formula & space group & case & measured & theory & remark & result \\
\hline
SnMnCu2TeSe3 & Cm, No. 8 & - & - & PBEsol & - & density of states within about 0.2 eV of the Fermi energy 0.245 states/eV per atom; spin polarisation of the electronic states near the Fermi level 7.43 %; G_VRH 18.70 GPa; VRH-averaged elastic modulus E 50.79 GPa; max. atomic spin moment m_s 3.978 μB; VRH Poisson's ratio 0.358 \\
cubic Na3Sb & Fm-3m & -0.5% uniaxial strain along [001] & unstrained Na3Sb (P63/mmc): volume 29.48 Å³/atom (diffraction) & TPSS & - & volume 26.6 Å³ per atom \\
TiWIrAl3 & Amm2 & - & - & PBEsol & - & density of states within about 0.2 eV of the Fermi energy 0.574 states/eV per atom; G_VRH 77.20 GPa; VRH-averaged elastic modulus E 202.5 GPa; direction-averaged Drude plasma frequency 3.093 eV; direction-averaged ρλ 18.42 10⁻¹⁶ Ω m²; VRH Poisson's ratio 0.312 \\
Sn6SiO8 & F-43m, No. 216 & applied [110]–[001] shear of +1.12% & - & MS-PBEl & - & calculated band-gap energy 1.71 eV \\
Ti6CuTe2 & P-62m & - & - & r2SCAN & - & volume 17.6 Å³ per atom \\
CaPtSiGe2 & I4mm & - & - & HISS & - & calculated band-gap energy 0.00 eV \\
Al2Se5 & I4/m, No. 87 & - & - & r2SCAN+D4 & - & m_h* (harmonic average over directions) 0.843 m_e \\
SnCa6S8 & Fm-3m, No. 225 & - & - & PET-OMat-S (machine-learned potential) & - & G_VRH 32.52 GPa; VRH-averaged elastic modulus E 80.11 GPa; single-crystal elastic constant C11 102.8 GPa; single-crystal elastic constant C12 23.26 GPa; single-crystal elastic constant C44 28.42 GPa; VRH Poisson's ratio 0.232 \\
AlBN2 & Pmn21 & -1% biaxial strain in the (001) plane & - & PET-MAD-S 1.6+D3(BJ) (machine-learned potential) & - & volume 7.8 Å³ per atom \\
AgKAsCl6 & C2, No. 5 & - & - & PET-MAD-S 1.6 (machine-learned potential) & - & heat of formation -0.99 eV atom⁻¹ \\
Cs2SnCl5I & I4mm & - & - & r2SCAN+D3(BJ) & - & lowest optical phonon frequency at Γ (imaginary shown as negative) 35.78 cm⁻¹; mean clamped-ion dielectric constant 3.035; long-wavelength index of refraction (isotropic average) 1.742 \\
ordered Sr0.5Ca0.5AuGa & P-3m1, No. 164 & - & - & HISS & - & bulk modulus 59 GPa \\
GaMoO4 & I4_1md, No. 109 & - & - & PET-OMat-S (machine-learned potential) & - & single-crystal elastic constant C44 94.25 GPa; VRH Poisson's ratio 0.301; polycrystalline P-wave velocity 7.420 km s⁻¹; transverse wave speed c_T in a polycrystalline solid 3.960 km s⁻¹; Debye temperature from elastic constants 592.6 K \\
MoNbW8 & P-1, No. 2 & -4.5% (001) biaxial strain & - & r2SCAN & - & distance from niobium to the furthest atom in its first coordination sphere 2.819 Å; lattice strain Δd/d_0 of the (001) planes 4.286 % \\
ReNbSeTe3 & P3m1, No. 156 & - & - & rVV10 & doubtful: two programs disagree under rVV10 & density of states within about 0.2 eV of the Fermi energy 0.833 states/eV per atom; max. atomic spin moment m_s 0.247 μB \\
half-Heusler MgPtSb & F-43m & - & - & TM & - & volume 20.4 Å³ per atom \\
LuScTi4Co6 & I4/mmm & at 7.5 GPa & - & vdW-DF & - & net spin moment 0.19 μB/atom \\
ordered Na2Se0.5S0.5 & Pmmn, No. 59 & periodic 2/2 multilayer & - & PBEsol & - & volume 24.2 Å³ per atom \\
Pd5MgTe & P4/mmm, No. 123 & - & - & PET-OMat-S (machine-learned potential) & - & G_VRH 43.76 GPa; VRH-averaged elastic modulus E 117.1 GPa; single-crystal elastic constant C11 160.3 GPa; single-crystal elastic constant C12 89.27 GPa; single-crystal elastic constant C13 107.5 GPa; single-crystal elastic constant C33 156.9 GPa \\
SiGe4C & P3m1, No. 156 & +0.75% [1-100] uniaxial strain & - & LDA+SOC & - & density of states within about 0.2 eV of the Fermi energy 0.087 states/eV per atom \\
KAlO2 & P63/mmc & - & KAlO2 (Pbca): formation enthalpy -1141 kJ/mol (298 K) & r2SCAN+D3(BJ)-ATM & - & heat of formation -2.66 eV atom⁻¹ \\
Ag2La4O & I4/mmm, No. 139 & - & - & MACE-MPA-0 (machine-learned potential) & - & bulk modulus 53 GPa \\
ZnIr2Ge & P4/mmm, No. 123 & - & - & r2SCAN+SOC & - & density of states within about 0.2 eV of the Fermi energy 0.343 states/eV per atom \\
Cd2ZnSeTe2 & I-4m2 & - & - & HSE06 & - & heat of formation -0.65 eV atom⁻¹ \\
chalcopyrite copper gallium telluride & - & - & formation enthalpy -168.2 kJ/mol, or -0.4358 eV/atom & r2SCAN+D3(BJ) & - & heat of formation -0.31 eV atom⁻¹ \\
KTlInBr3 & Imm2 & - & - & DSH & - & calculated band-gap energy 3.80 eV \\
CaMgAsCl & R-3m & at 6 GPa & - & PBEsol+D3(BJ) & - & lowest optical phonon frequency at Γ (imaginary shown as negative) 94.37 cm⁻¹ \\
Au2Mo3 & I4/mmm, No. 139 & - & - & HSE12 & - & volume 16.4 Å³ per atom \\
MoSi2C3 & I-4m2, No. 119 & - & - & MS-B86bl & - & volume 11.3 Å³ per atom \\
HfSi2C3 & P3m1, No. 156 & - & - & LDA & - & volume 11.7 Å³ per atom \\
Zn2MgPBr3 & Pm, No. 6 & - & - & PBEsol & - & volume 26.6 Å³ per atom \\
magnesium cyanamide (MgCN2) & I-42d, No. 122 & - & - & r2SCAN & without LO-TO splitting & maximum zone-center phonon frequency (no LO-TO splitting) 2123 cm⁻¹ \\